Computed values

| crystal | symmetry | case | theory | computed Eg (direct) [eV] | expt. |
|---|---|---|---|---|---|
| Bi1 Ge1 Sb1 Te4 | C2/m | - | optB86b-vdW | 0.403 | Bi1 Ge1 Sb1 Te4 (trigonal, R-3m): band gap 0.2 eV |
| wurtzite GaAs | - | (10-10) surface plane, 10.4 Å slab | PBE0@PBE | 2.271 | bulk GaAs (zincblende, F-43m): band gap 1.4 eV |
| 2H-SiGe | - | - | PBE0@PBE | 1.579 | - |
| alpha-Ge | - | (110) surface plane, slab thickness 14.3 Å, H-passivated | GGA-PBE | 0.566 | - |
| wurtzite InN | P63mc | (10-10) surface plane, 12.4 Å slab | GGA-PBE | 0.230 | bulk InN (wurtzite, P63mc): band gap 0.7 eV (298 K, approximate) |
| MgZn4O5 | I4/mmm | (110) surface, 8.5 Å film | B3LYP | 3.399 | Zn0.8Mg0.2O (alloy, Fm-3m): smallest direct gap 4.73 eV (film, abstract says band gap) |
| low cristobalite (SiO2) | - | (001) surface plane, 8.6 Å slab | HSEsol | 5.542 | bulk SiO2 (P42/mnm): optical gap 8.75 eV (single crystal, 290 K, optical absorption threshold) |
| In2 P1 Sb1 | P3m1 | (11-20) surface plane, 4.4 Å slab | r²SCAN | 1.826 | - |
| Cd4ZnTe5 | Imm2 | (100) surface, 6.9 Å film | LDA | 1.571 | Cd0.8Zn0.2Te (alloy, F-43m): optical gap 1.57 eV (300 K, transmission cut-on energy, optical transmission) |
| Br2 Cl1 Cs1 Ge1 | Cm | (010) surface plane, 16.0 Å slab | HSE06@PBE | 3.045 | - |
| trigonal LiNbO3 | - | - | LDA | 3.509 | smallest direct gap 4.12 eV (optical absorption) |
| Si5 Sn1 | Imm2 | (010) surface plane, slab thickness 17.8 Å, H-passivated | HSE06@PBE | 1.095 | - |